Calculated properties

Calculations on tetragonal Ca4AsS2Cl [I4/mmm, #139] with DD-r²SCANH yield a theoretical electronic band gap of 2.68 eV.

With DFT-PBEsol, we obtain for monoclinic NaHSe [P21/m, #11] an electron effective mass m* of 0.26 m_e.

Calculations on CsRbNa2S2 [P4mm] with DFT-PBEsol yield a C13 of 18.37 GPa, a C33 of 34.80 GPa, a C44 of 9.90 GPa, a Poisson's ratio (Voigt–Reuss–Hill average) of 0.287, a polycrystalline P-wave velocity of 3.500 km/s and an isotropic aggregate VS of 1.913 km/s.

With PBEsol+U, we obtain for rhombohedral NiO [R-3m, #166] an atomic volume of 8.6 Å³/atom. Measurements on NiO (Fm-3m) find a volume of 9.12 Å³/atom (diffraction).

Calculations on rhombohedral PdNiF6 [R-3, #148] (shear strain of +2.25% between the [0001] and [11-20] directions) with DFT-PBEsol yield a magnetization M of 0.25 Bohr magnetons per atom. In experiments on unstrained PdNiF6 (LiSbF6 type, R-3), the saturation moment per atom is 0.177 μB (4.2 K, magnetization vs 1/H).

With vdW-DF3-opt1, we obtain for trigonal ReMoS3Te [P3m1, #156] (at 3 GPa) an average DOS within approximately ±0.2 eV of the Fermi level of 0.346 states/eV per atom.

Calculations on rhombohedral Zr4CN3 [R-3m, #166] (shear strain of +1.5% between the [0001] and [1-100] directions) with DFT (r2SCAN) (remark: without LO-TO splitting) yield a highest Γ-point phonon frequency of 598 cm⁻¹.

Calculations on rhombohedral InB3N3As [R3m, #160] with optB88-vdW yield an average DOS within approximately ±0.2 eV of the Fermi level of 0.089 states/eV per atom.

Calculations on tetragonal BaSrCa2Sb2O [I4mm, #107] with DFT (r2SCAN) yield an atomic volume of 29.3 Å³/atom.

With HSEsol, we obtain for Zr4CN [Cmmm] (+1% biaxial strain in the (010) plane) a lowest zone-centre optic mode frequency (negative when imaginary) of 78.70 cm⁻¹.

Calculations on Ca4LaB3O10 [Cm] with hybrid DFT (HSE06) yield a theoretical electronic band gap of 6.06 eV.

Calculations on BiSbNb2O8 [I-4] with DFT (r2SCAN) yield a density of 6.838 g/cm³, a nearest-neighbor distance averaged over all atoms of 1.963 angstrom, a unit cell dimension a of 5.283 angstrom, a unit-cell edge length c of 11.22 angstrom, an average distance d_avg from Bi to the 8 nearest atoms of 2.435 angstrom and an average distance d_avg from Sb to the 8 nearest atoms of 2.401 angstrom.

Calculations on trigonal ZrNbWN3 [P-3m1, #164] with hybrid DFT (HSE06) yield an average DOS within approximately ±0.4 eV of the Fermi level of 0.305 states/eV per atom.

With DFT-PBEsol, we obtain for trigonal InGaAl6N8 [P3m1, #156] (remark: doubtful) a mean clamped-ion dielectric constant of 5.176, a Tr(κL)/3 at 300 K of 90.11 W/(m·K), a κph(300 K) perpendicular to the c axis of 121.5 W/(m·K), an average lattice thermal conductivity of the isotopically pure crystal at 300 K of 92.38 W/(m·K) and an isotropically averaged refractive index n(λ → ∞) of 2.275.

Calculations on orthorhombic Y2AlSi2 [Immm, #71] with PET-OMAD-S (machine-learned potential) yield a lowest zone-centre optic mode frequency (negative when imaginary) of 137.3 cm⁻¹.

With DFT-PBEsol, we obtain for trigonal CsKHfF6 [P312, #149] a bulk modulus K of 16 GPa.